Computed values

Compound  Space group  Functional  Result  experiment
BiZnIn2O6  R3, No. 146  HSE06 hybrid DFT  theoretical minimum direct energy gap 1.15 eV; theoretical fundamental gap including spin–orbit effects 0.77 eV  -
SnTeSe4  C2/m, No. 12  HSE06 hybrid DFT  theoretical minimum direct energy gap 1.34 eV; theoretical fundamental gap including spin–orbit effects 0.48 eV; theoretical direct band gap with SOC 1.27 eV  -
GdAu2(SO4)4  C2/m  HSE06 hybrid DFT  theoretical minimum direct energy gap 2.08 eV; theoretical fundamental gap including spin–orbit effects 1.94 eV  -
LiBaH3  Pm-3m  HSE06 hybrid DFT  theoretical minimum direct energy gap 3.65 eV; theoretical fundamental gap including spin–orbit effects 3.26 eV  -
Na2LiTlCl6  R3, No. 146  HSE06 hybrid DFT  theoretical minimum direct energy gap 3.87 eV; theoretical fundamental gap including spin–orbit effects 3.83 eV; theoretical direct band gap with SOC 3.85 eV  -
CeInSiS4  P-1, No. 2  r2SCAN+rVV10  theoretical minimum direct energy gap 0.99 eV  -
GaPSe2S2  P1, No. 1  HSE06 hybrid DFT  theoretical minimum direct energy gap 3.27 eV; theoretical fundamental gap including spin–orbit effects 2.70 eV  -
C20H12N2O2  P-1, No. 2  r2SCAN+rVV10  theoretical minimum direct energy gap 1.48 eV  -
Cs2N2Br  C2/m, No. 12  HSE06 hybrid DFT  theoretical minimum direct energy gap 1.54 eV  -
Rb3GeF7  R-3m, No. 166  HSE06 hybrid DFT  theoretical minimum direct energy gap 6.56 eV; theoretical fundamental gap including spin–orbit effects 6.55 eV  -
Ag3Bi3TiSe8  R-3m, No. 166  HSE06 hybrid DFT  theoretical minimum direct energy gap 0.98 eV; theoretical fundamental gap including spin–orbit effects 0.56 eV; theoretical direct band gap with SOC 0.76 eV  -
SrSn2I6  C2/m, No. 12  HSE06 hybrid DFT  theoretical minimum direct energy gap 2.88 eV; theoretical fundamental gap including spin–orbit effects 2.67 eV; theoretical direct band gap with SOC 2.71 eV  -
Ag(PF6)2  P-1  HSE06 hybrid DFT  theoretical minimum direct energy gap 3.00 eV  -
BaPb2O2Te  P2_1/m, No. 11  HSE06 hybrid DFT  theoretical minimum direct energy gap 2.30 eV; theoretical fundamental gap including spin–orbit effects 1.97 eV; theoretical direct band gap with SOC 2.11 eV  -
RbK(BH4)2  R-3m  HSE06 hybrid DFT  theoretical minimum direct energy gap 7.61 eV; theoretical fundamental gap including spin–orbit effects 7.36 eV  -
BaLuSi4N7  P6_3mc, No. 186  r2SCAN meta-GGA  theoretical minimum direct energy gap 3.73 eV  -
Cs2CaHgSb2  Ibam  r2SCAN+rVV10  theoretical minimum direct energy gap 0.78 eV; theoretical fundamental gap including spin–orbit effects 0.55 eV  -
Bi2TeSe2  R3m, No. 160  HSE06 hybrid DFT  theoretical minimum direct energy gap 0.80 eV; theoretical fundamental gap including spin–orbit effects 0.00 eV  Bi2TeSe2 (alloy, R-3m): band gap 0.25 eV (ARPES at 10-80 K)
Ra2GdNbO6  Fm-3m, No. 225  HSE06 hybrid DFT  theoretical minimum direct energy gap 4.43 eV; theoretical fundamental gap including spin–orbit effects 4.35 eV  -
Y4MgMn3O12  P-1  HSE06 hybrid DFT  theoretical minimum direct energy gap 1.93 eV  -
Ba2Ti6O11N2  Cm, No. 8  HSE06 hybrid DFT  theoretical minimum direct energy gap 3.13 eV; theoretical fundamental gap including spin–orbit effects 3.08 eV  -
Rb2KAgF6  I4/m  r2SCAN meta-GGA  theoretical minimum direct energy gap 1.52 eV  -
CaPbHgO4  P2/m, No. 10  r2SCAN meta-GGA  theoretical minimum direct energy gap 0.95 eV; theoretical fundamental gap including spin–orbit effects 0.60 eV  -
Na2MnCl4  Pbam, No. 55  HSE06 hybrid DFT  theoretical minimum direct energy gap 5.22 eV  -